{"compound": "As₂SeS₂(101) slab", "space_group": "P2₁/c, #14", "system": "terminated by half a layer of As₂S₂, with AsSeS beneath, from the bulk band edges", "method": "DFT-HSE06", "ionisation energy [eV]": 5.89}
{"compound": "GeSb₄S₇", "space_group": "P2₁/m, #11", "system": "hydrogen interstitial defect", "method": "r²SCAN+rVV10 with HSE06 band edges", "(+1/−1) charge transition level above the VBM [eV]": 1.06, "(+1/−1) charge transition level below the CBM [eV]": 0.57}
{"compound": "Bi₄ZnMgCa₂", "space_group": "I4̄m2, #119", "system": "one magnesium and one zinc atom with their lattice sites swapped, charge: 0", "method": "r²SCAN+rVV10", "energy cost of swapping two nearby atoms [eV]": 0.18}
{"compound": "GaN", "system": "complex of carbon replacing nitrogen and oxygen replacing nitrogen", "method": "DFT-r2SCAN", "lowest energy found at a separation of 4.5 Å relative to the nearest-neighbor pair (charge state 0) [eV]": 0.18}
{"compound": "Ag2In2SeS3", "space_group": "C2", "system": "N on Se's site", "method": "DFT-HSE06", "(0/−1) charge transition level above the VBM [eV]": 0.46, "(0/−1) charge transition level below the CBM [eV]": 0.89}
{"compound": "cubic perovskite TiSrO₃", "system": "lithium replacing strontium", "method": "r²SCAN with HSE06 band edges", "remark": "The perfect crystal gains by a distortion that a defect or a carrier set off in another calculation, so it is probably unstable at 0 K, and these numbers are for the undistorted form", "(+1/−1) charge transition level above the VBM [eV]": 0.52, "(+1/−1) charge transition level below the CBM [eV]": 2.82}
{"compound": "CuTiGe", "space_group": "Pnma, #62", "system": "dilute Fe impurity", "method": "DFT-r2SCAN", "remark": "it replaces Cu; with a chemical potential of -0.05 eV for the replaced atom", "solution energy referenced to the solute's elemental chemical potential [eV]": -0.09}
{"compound": "Ag2CdSiTeS3", "space_group": "Cm", "system": "(111) surface, ending in S over Si, from the bulk band edges", "method": "DFT-HSE06", "ionisation energy [eV]": 5.77}
{"compound": "rhombohedral β-CuSCN", "method": "DFT-r2SCAN", "distance to the convex hull [meV/atom]": 286, "cohesive energy [eV atom⁻¹]": 4.68, "ρ [g/cm3]": 2.98, "measured": "CuSCN (phase not stated): density = 2843 kg/m³ (298 K)"}
{"compound": "ZrCaGeO₅", "space_group": "P1̄, #2", "system": "oxygen vacancy, Wyckoff 2i, x = 0.07, y = 0.66, z = 0.87, growth conditions giving the defect its lowest formation energy", "method": "r²SCAN with HSE06 band edges", "remark": "further charges may be stable", "defect formation energy at the valence band maximum (q = +2) [eV]": -4.28, "defect formation energy at the valence band maximum (q = +1) [eV]": -0.99, "defect formation energy at the valence band maximum (q = 0) [eV]": 1.15}
{"compound": "Pd(IO3)2", "space_group": "Pbca", "system": "interstitial Cu", "method": "r²SCAN+rVV10 with HSE06 band edges", "number of singly occupied orbitals in the +2 charge state": 1, "number of singly occupied orbitals in the +1 charge state": 0.00, "number of singly occupied orbitals in the 0 charge state": 1}
{"compound": "BaSb₂O₆", "space_group": "P3̄1m, #162", "system": "lanthanum replacing barium", "method": "r²SCAN with HSE06 band edges", "remark": "further charges may be stable", "number of singly occupied orbitals in the +1 charge state": 0.00, "number of singly occupied orbitals in the 0 charge state": 1}
{"compound": "rutile GeO₂", "space_group": "P4₂/mnm, #136", "system": "complex of nitrogen replacing oxygen and nitrogen replacing oxygen", "method": "DFT-HSE06", "remark": "the host may rearrange around N_O–N_O(+4)", "total spin moment for q = +4 [Bohr magnetons]": 0}
{"compound": "Ni₃Mg₂P(011̄2) slab", "space_group": "R3̄m, #166", "system": "Mg-terminated, with 2 Ni beneath", "method": "DFT-r2SCAN", "work function [eV]": 3.57}
{"compound": "M'-type TaLuO₄", "system": "fluorine replacing oxygen, on the 4g position, fractional coordinates 0.25, 0.08, 0.59", "method": "r²SCAN with HSE06 band edges", "number of singly occupied orbitals in the +1 charge state": 0.00, "number of singly occupied orbitals in the 0 charge state": 1, "number of singly occupied orbitals in the -1 charge state": 0.00}
{"compound": "WN", "space_group": "Cm", "system": "(20-1) surface, ending in N over N and W and, on the other side, ending in W over W and N", "method": "DFT-r2SCAN", "mean surface energy γ [J m-2]": 3.04, "half the trace of the mean surface stress tensor (tensile positive) [N/m]": 0.9}
{"compound": "AgBiF4", "space_group": "P4/mmm", "system": "F vacancy, in the growth that favours it most", "method": "r²SCAN with HSE06 band edges", "defect formation energy at the valence band maximum (q = +1) [eV]": -0.62, "defect formation energy at the valence band maximum (q = 0) [eV]": 2.71, "defect formation energy at the valence band maximum (q = -1) [eV]": 5.29}
{"compound": "VIr3", "space_group": "Pm-3m", "system": "neutral V vacancy, V-rich", "method": "DFT-r2SCAN", "defect formation enthalpy ΔHf [eV]": 3.51}
{"compound": "AgZn2GaSe4", "space_group": "Pm", "system": "Se vacancy, site 1a at 0.14 0 0.34, in the growth that favours it most", "method": "r²SCAN with HSE06 band edges", "remark": "further charges may be stable", "defect formation energy at the valence band maximum (q = +2) [eV]": 1.59, "defect formation energy at the valence band maximum (q = 0) [eV]": 1.89}
{"compound": "BaP₃", "space_group": "C2/m, #12", "system": "selenium replacing phosphorus, 8j position, fractional coordinates 0.08, 0.27, 0.71, at the defect's most favourable allowed chemical potentials", "method": "r²SCAN+rVV10 with HSE06 band edges", "defect formation energy at the valence band maximum (q = +1) [eV]": 0.87, "defect formation energy at the valence band maximum (q = 0) [eV]": 1.80, "defect formation energy at the valence band maximum (q = -1) [eV]": 2.81}
{"compound": "YCuSb2", "space_group": "P4/nmm", "system": "neutral Y vacancy, Y-rich", "method": "DFT-r2SCAN", "formation energy without structural relaxation [eV]": 3.96, "change in net magnetisation [Bohr magnetons]": 0.0}
{"compound": "Zn₃AgBa₄(001) slab", "space_group": "Pmm2, #25", "system": "Ba-terminated, with Zn, Zn, Ba, Ba and Zn beneath and, on the other side, Ba-terminated, with Ag beneath", "method": "DFT-r2SCAN", "mean surface energy γ [J m-2]": 0.31, "half the trace of the mean surface stress tensor (tensile positive) [N/m]": 0.6}
{"compound": "Nb₂ZrZnO₈", "space_group": "P2, #3", "system": "aluminum replacing zinc", "method": "r²SCAN with HSE06 band edges", "remark": "further charges may be stable", "zero-phonon line (ZPL) for hole capture at q = 0 [eV]": 4.11, "structural relaxation energy after a defect of charge 0 captures a hole [eV]": 0.80, "mean phonon energy Eph for capture of a hole by the 0 charge state [meV]": 81, "lower bound to the Huang-Rhys S factor for hole capture at a centre in charge state 0": 9.8, "classical hole capture barrier (q = 0) [eV]": 3.45, "emission peak energy for radiative hole capture in charge state 0 [eV]": 3.31}
{"compound": "CuO", "space_group": "P4₂/mmc, #131", "method": "DFT-r2SCAN", "volume per atom [A^3/atom]": 10.8, "measured": "CuO (C2/c): volume = 9.85 Å³/atom (diffraction)"}